Computed values

Compound	Space group	Case	Theory	Remark	Result	experimental value
AgInGeS4	Pnma	-	DFT (r2SCAN)	-	volumetric mass density 4.53 g/cm³; E_compound − E_competing phases 62 meV/atom; crystal binding energy relative to isolated atoms 3.44 eV/atom	-
RuPdAs6	Pn-3	-	r2SCAN+rVV10	-	calculated bandgap 0.0 eV	-
Sm2BiSb	P63mc	spin polarisation off	DFT (r2SCAN)	-	volume 32 A^3/atom	-
CmTi2O6	C2/m	-	DFT (r2SCAN)	-	shear modulus 66 GPa; Young modulus 172 GPa	-
Cs2MoTeF12	P1	-	r2SCAN+rVV10	-	magnetic moment 0.0 μB/atom	-
Y4HfNb2O12	C2/m	-	DFT (r2SCAN)	-	shear modulus 87 GPa; Young modulus 225 GPa	-
Tl2WO4	C2	(001) surface	DFT (r2SCAN)	may be polar	surface formation energy 0.3 J/m²	-
ScGa2	Imma	-	DFT (r2SCAN)	-	volume 18 A^3/atom	volume 18.06 Å³/atom (diffraction)
TlAg16Ga7B8O32	P1	-	r2SCANh	-	calculated E_gap with SO coupling 1.43 eV; volumetric mass density 6.91 g/cm³; E_compound − E_competing phases 102 meV/atom	-
Cs2InAlF6	Fm-3m	-	DFT (r2SCAN)	-	volumetric mass density 4.74 g/cm³; E_compound − E_competing phases 36 meV/atom; crystal binding energy relative to isolated atoms 4.42 eV/atom	-
CsSi	I-42m	-	hybrid DFT (HSE06)	-	calculated direct gap E_g^dir 2.05 eV; calculated E_gap with SO coupling 1.80 eV	-
ilmenite-type MgGeO3	R-3	Si_{Ge}	the study of a defect (r2SCAN, against HSE06's band edges, with one trapped carrier's self-interaction removed)	-	energy of formation of the defect with the Fermi energy at the gap centre, in the growth limit that favours it 0.70 eV	-
AuTa14C7S14	R-3	-	DFT (r2SCAN)	-	shear modulus 27 GPa; Young modulus 71 GPa	-
TiPt5Si	P4/mmm	-	DFT (LDA)	-	volume 15 A^3/atom	-
LiZnSnSbO6	Pnn2	-	DD-r2SCANH with spin-orbit coupling	-	calculated bandgap 5.1 eV	-
GaSbO3	R-3	-	DFT (r2SCAN)	-	calculated bandgap 3.6 eV	-
Y(BF4)3	R3c	-	DFT (r2SCAN)	-	volume 13 A^3/atom	-
BaI2	Fm-3m	-	hybrid DFT (HSE06)	-	calculated bandgap 4.5 eV	-
KSc2OTe2	P4/mmm	-	DFT (r2SCAN)	-	magnetic moment 0.0 μB/atom	-
Pt2CoGa	I4/mmm	-	OFR2	-	volumetric mass density 15.68 g/cm³; D(E_F) 0.25 per eV per atom	-
ordered In0.5Ga0.5Te	Pbca	-	DFT (r2SCAN)	-	calculated bandgap 0.8 eV	-
Li3FeN2	Ibam	-	hybrid DFT (HSE06)	-	calculated direct gap E_g^dir 3.40 eV	-
ordered Hf0.25Zr0.75C	R-3m	-	DFT (r2SCAN)	-	volume 13 A^3/atom	-
Ag3Sn5P6(1 0 1)	I-42m	-	DFT (r2SCAN)	may be polar	surface formation energy 0.7 J/m²	-